| Formula | Symmetry | System | Functional | Remark | Result | experimental value |
|---|---|---|---|---|---|---|
| hexagonal LaBr2F | P63/mmc, hexagonal | - | r²SCAN+D3 | - | ρ_calc 4.88 g/cm3; E_compound − E_competing phases 1 meV per atom | - |
| monoclinic Ba2CuNiN2 | P21/m, monoclinic | spin polarisation off | r²SCAN | - | formation energy from the elements -0.52 eV per atom | - |
| hexagonal SrMo2N3 | P-6m2, hexagonal | (0001) facet, same orientation, cut at a different position | r²SCAN+rVV10 | - | surface energy γ 3.60 J/m^2 | - |
| BaSr2Al2Si2 | Immm | - | r²SCAN | - | formation energy from the elements -0.47 eV per atom | - |
| La2PI2 | P-3m1 | - | vdW-DF3-opt2 | - | interlayer sliding barrier 1.52 meV/Å²; interlayer sliding barrier (at the harder gap if there are two) 1.52 meV/Å² | - |
| orthorhombic Cs2ZnS2 | Ibam, orthorhombic | - | HSE | - | calculated bandgap 3.79 eV | - |
| hexagonal TcCoAl4 | P6222, hexagonal | - | r²SCAN | - | calculated smallest direct band-gap energy Eg,dir 0.49 eV | - |
| monoclinic Pb2GeClF5 | Cm, monoclinic | - | HSE06+D3 | - | calculated bandgap 4.32 eV | - |
| hexagonal La3CuSnS7 | P63, hexagonal | - | r²SCAN | - | V/N 23.7 Å^3/atom | - |
| trigonal CsTh2N3 | P-3m1, trigonal | - | r²SCAN+rVV10 | - | formation energy from the elements -1.47 eV per atom | - |
| rhombohedral YPt3 | R-3m, rhombohedral | - | r²SCAN | - | V/N 17.3 Å^3/atom | YPt3 (Pm-3m): volume 16.84 Å³/atom (diffraction) |
| SnS:Na (10% SnSe, [Na] = 10^18.55 cm⁻³, growth temperature 400 °C, anion share 0.85) | - | - | VASP (PBEsol) | an upper limit | log₁₀ of the charge carried by compensating defects in e per cm³ 12 | - |
| tetragonal barium metatantalate | P4/mmm, tetragonal | - | HSE | - | calculated bandgap 3.66 eV | BaTa2O6 (orthorhombic): band gap 4.1 eV |
| orthorhombic ErSeI | Pmmn, orthorhombic | - | rev-vdW-DF2 | - | formation energy from the elements -1.68 eV per atom | - |
| AuPS4 | I-4 | - | optB86b-vdW | - | ρ_calc 4.59 g/cm3; E_compound − E_competing phases 99 meV per atom | - |
| monoclinic Pr2ScPt2 | C2/m, monoclinic | - | r²SCAN | - | formation energy from the elements -1.07 eV per atom | - |